DFT results

Formula	Symmetry	Method	Result	experimental value
CsMnBr<sub>3</sub> (caesium manganese bromide)	P6<sub>3</sub>/mmc, #194	r²SCANh	unit-cell edge length a 7.692 Å; cell parameter along the c axis 6.483 Å	a = 7.618, c = 6.519 Å (powder X-ray diffraction)
Na<sub>2</sub>Ti<sub>2</sub>Sb<sub>2</sub>O	I4/mmm, #139	PBE+D3	longitudinal sound speed c<sub>l</sub> 4.51 km/s; shear-wave speed 2.39 km/s; Debye temperature θ<sub>D</sub> 290 K	Debye temperature 209 K (calorimetric, low-temperature heat capacity fit)